Simulation summary

Task: estimate the r²SCAN result for a substitutional phosphorus impurity at the oxygen site in B3 zinc(II) oxide (1 of 16 replaced).
Answer: net spin magnetic moment per cell 1 Bohr magnetons and maximum spin magnetic moment on a single atom 0.277 Bohr magnetons

Q: What does HSE06 give for SrRuTeO6 (space group P312, trigonal)?
A: The average volume per atom is 14.1 Å3/atom.

Q: What does r²SCAN give for the (010) surface of Ba3Sc2Bi4 (space group C2/m) (7.4 Å film)?
A: The CBM depth below vacuum is 3.18 eV.

Task: estimate the r2SCAN+SOC result for Mo2Ga2C (space group P63/mmc).
Answer: density of states within about 0.4 eV of the Fermi energy 0.396 states/eV per atom

Q: What does PET-MAD-S 1.6 (machine-learned potential) give for YIr2P2 (space group P4/nmm, tetragonal)?
A: The heat of formation is -1.12 eV atom⁻¹.

Q: What does vdW-DF2 give for the (10-10) surface of Ti2TaRu6Al3 (space group P-3m1) (11.1 Å film)?
A: The computed bandgap energy is 0.00 eV.

Q: What does HSE03 give for Mg2Cd3Te5 (space group C2)?
A: The computed smallest direct gap is 2.012 eV.
Experimentally, Cd0.6Mg0.4Te (alloy, F-43m) has a band gap of 2.35 eV (film, 5 K).

Q: What does SevenNet-0 (machine-learned potential) give for YGa2 (space group P6/mmm, hexagonal)?
A: The shear modulus (VRH average) is 21.08 GPa, the Hill-averaged Young's modulus is 57.90 GPa, the elastic modulus C11 is 128.8 GPa, the elastic modulus C12 is 84.49 GPa, the elastic modulus C13 is 52.02 GPa and the elastic modulus C33 is 84.73 GPa.

Q: What does rev-vdW-DF2 give for CaPt2In(10-10) (space group P6_3/mmc, hexagonal) (11.8 Å thick film) (remark: doubtful: it includes the strain energy of another functional's geometry)?
A: The surface energy is 1.42 J/m^2.

Task: estimate the LDA result for RbGaF3 (space group P-1, triclinic) (remark: doubtful: it includes the strain energy of another functional's geometry).
Answer: heat of formation -2.69 eV atom⁻¹

Q: What does vdW-DF-cx give for a neutral tellurium vacancy in Rb2KTeH (space group P4/mmm, tetragonal) (40-atom cell, μi = μi(pure element)) (remark: doubtful: it includes the strain energy of another functional's geometry)?
A: The formation energy E_f is 5.61 eV.

Q: What does r2SCAN+SOC give for MgZrZn2(110) (space group P4/mmm, tetragonal) (10.9 Å thick film)?
A: The density of states within about 0.2 eV of the Fermi energy is 0.660 states/eV per atom.

Q: What does r²SCAN give for BaNiAuP (space group P4/nmm, tetragonal)?
A: The average volume per atom is 21.7 Å3/atom.

Task: estimate the HSE06 result for beta-magnesium molybdate.
Answer: computed largest gap near EF 5.147 eV and computed energy separation between the highest filled and lowest empty states 5.147 eV
Measurements on it find an optical gap of 4.97 eV (the energy at which the edge's Urbach tails converge, from 100 to 500 K, by optical absorption, on a single crystal).

Task: estimate the r2SCAN+rVV10 result for a substitutional ruthenium impurity at the iridium site (9-fold site) in Ir5Sn7 (space group I4mm, tetragonal) (1 of 15 replaced).
Answer: density of states within about 0.4 eV of the Fermi energy 0.374 states/eV per atom

Task: estimate the HSE06 result for U2BiN2 (space group I4/mmm, tetragonal).
Answer: net magnetization 0.67 μB/atom

Task: estimate the vdW-DF2 result for a (0001) surface slab of FeCo4 (approx. thickness: 8 Å, orientation: {111} (parent cubic basis), substitution: Pt for outermost Co).
Answer: net magnetization 1.60 μB/atom

Task: estimate the PBEsol result for LaCoIrGe2(100) (space group I-4m2, tetragonal) (6.1 Å thick film).
Answer: surface energy 1.67 J/m^2

Q: What does r2SCAN+D3(BJ)-ATM give for a sheet of SbAsO3?
A: The CBM depth below vacuum is 1.73 eV.

Q: What does HSE06 give for TiMo2 (space group I4/mmm, tetragonal) (remark: doubtful: it includes the strain energy of another functional's geometry)?
A: The heat of formation is -0.13 eV atom⁻¹.

Task: estimate the rVV10 result for MgI2 (space group R-3m).
Answer: electron effective mass m* 0.62 m0

Q: What does r²SCAN give for Sr2Pd2Ga(100) (space group C2/c, monoclinic) (9.8 Å thick film)?
A: The surface energy is 0.71 J/m^2.

Task: estimate the HSE06 result for a neutral Ag vacancy (site 3 of 3) in Pt2Ag3 (space group P2/m) (30-atom cell).
Answer: density of states within about 0.4 eV of the Fermi energy 0.344 states/eV per atom

Q: What does r2SCAN+rVV10 give for LaCrCl2F4 (space group I4/mmm, tetragonal)?
A: The maximum spin magnetic moment on a single atom is 2.531 Bohr magnetons.